First-principles data

r²SCAN run on orthorhombic lanthanum yttrium oxide(1 0 0) surface (space group Pnma), 9.1 Å thick finished: calculated band gap = 3.6 eV
HSE06 run on BaPt4Si4, (100)-oriented slab, ~13 Å thick, indexed on the ordered crystal's axes finished: calculated band gap = 0.0 eV
PBEsol run on monoclinic Sr2CaZn9 (space group C2/m) (remark: doubtful: it relaxed to a cell whose proportions differ from the given one's by over 8%) finished: calculated band gap = 0.0 eV
AM05 run on CaZrNbVO8 (space group I-4m2) finished: calculated band gap = 3.0 eV
HSE06 run on FrRb2TaTe4 (space group I-42m) finished: calculated band gap = 2.1 eV
HSE12s run on tetragonal In2Ga2AlSb5(1 0 0) surface (space group I-4m2), 4.4 Å thick finished: calculated band gap = 1.4 eV
AM05 run on orthorhombic BiSb3Te6 (space group Imm2) finished: calculated band gap = 0.0 eV [experiment: BiSb3Te6 (alloy, R-3m): band gap 0.17 eV (FTIR absorption edge)]
HISS run on monoclinic double perovskite Sr2InNbO6(0 1 0) surface, 8.6 Å thick finished: calculated band gap = 4.7 eV
r²SCAN run on monoclinic AgCu(0 0 1) surface (space group P21/m), 17.9 Å thick finished: calculated band gap = 0.0 eV
HSE06+D3 run on AgCoCl3 (space group Cmc21) (remark: not the ground state) finished: calculated band gap = 3.4 eV
HSE06 run on monoclinic Zr2CoGe (space group P21/m) finished: calculated band gap = 0.0 eV
HSE06 run on orthorhombic Tl2Cu2GeTe4(1 1 0) surface (space group Fmm2), 16.5 Å thick finished: calculated band gap = 1.2 eV
GW (G0W0 from r2SCAN) run on Sb2O3 (space group P21/c) finished: calculated band gap = 3.4 eV [experiment: Sb2O3 (senarmontite, Fd-3m): band gap 4.2 eV]
PBEsol run on rhombohedral TiPd4Al3(11-20) surface (space group R-3m), 10.9 Å thick finished: calculated band gap = 0.0 eV
HSE12s run on Cu5Zn2Al (space group I4/mmm), (100) surface, 3.7 Å film finished: calculated band gap = 0.0 eV
HSE12s run on cubic CaSnF6 (space group Fm-3m) finished: calculated band gap = 8.7 eV
HSE06+D3(BJ) run on hexagonal Ga2TeS (space group P63mc) finished: calculated band gap = 1.5 eV
HSE06 run on monoclinic Sc2FeSiGe (space group C2/m) finished: calculated band gap = 0.0 eV
r2SCAN+rVV10+SOC run on hexagonal La3Pt2AuIn3 (space group P-62m) finished: calculated band gap = 0.0 eV
HSE06 run on weissbergite (TlSbS2) (space group P-1), (100) surface, 8.6 Å film finished: calculated band gap = 1.9 eV [experiment: bulk TlSbS2 (P-1): band gap 1.54 eV (300 K, indirect, electroabsorption)]
LDA run on monoclinic Sr2Ag2ZrS5(0 1 0) surface (space group C2/m), 7.7 Å thick finished: calculated band gap = 1.8 eV
HSE06 run on orthorhombic NiTeO4(1 1 0) surface (space group Imma), 6.4 Å thick (remark: not the ground state) finished: calculated band gap = 1.6 eV
HSE06 run on tetragonal TiRu2Pt2Al3 (space group P4mm) finished: calculated band gap = 0.0 eV
HSE06 run on trigonal BaGaSnH(11-20) surface (space group P3m1), 4.5 Å thick finished: calculated band gap = 0.8 eV